Calculated properties

| formula | symmetry | case | method | atomic volume [A^3/atom] | measured |
|---|---|---|---|---|---|
| Rb3CuI2 | Immm | +1.5% biaxial strain in the (001) plane | DFT-r2SCAN | 49.7 | - |
| Hf₂Nb₂Cu | I4/mmm, No. 139 | - | r2SCAN+SOC | 18.2 | - |
| Mg₅Y | Cmmm, No. 65 | - | MS-PBEl | 25.0 | - |
| Mg₂SiO₄ | P3̄m1, No. 164 | under biaxial strain of +3% in the (0001) plane | r2SCAN+D3(BJ)-ATM | 10.8 | unstrained Mg2SiO4 (Pnma): volume = 10.37 Å³/atom (diffraction) |
| HfV₂C₂ | Immm, No. 71 | - | DFT-HSE06 | 11.9 | - |
| TaW₃ | Immm, No. 71 | - | HISS | 16.2 | - |
| La4Mg3Ga | R-3m | at 2 GPa | DFT-PBEsol | 27.2 | - |
| Sr₂SnO₄ | Cmce, No. 64 | under biaxial strain of -3% in the (100) plane | DFT-PBEsol | 14.3 | - |
| CdAg6Al | P4/mmm | - | rev-vdW-DF2 | 17.3 | - |
| Na2RuCl6 | R-3 | - | rVV10 | 23.2 | - |
| TaRuAs | F-43m | - | DFT-r2SCAN | 17.5 | - |
| InGa2BSb3P | Cm | - | DFT (LDA) | 24.4 | - |
| In₂GaP₃ | I4̄m2, No. 119 | - | DFT-PBEsol | 23.5 | - |
| Ba₆NaCd₂In₃ | Immm, No. 71 | under biaxial strain of +2% in the (010) plane | HISS+SOC | 40.7 | - |
| TiNiCuAl | P6̄m2, No. 187 | - | r2SCAN+SOC | 13.5 | - |
| Mo₄S₂Se₅Te | P3m1, No. 156 | - | rVV10 | 21.1 | - |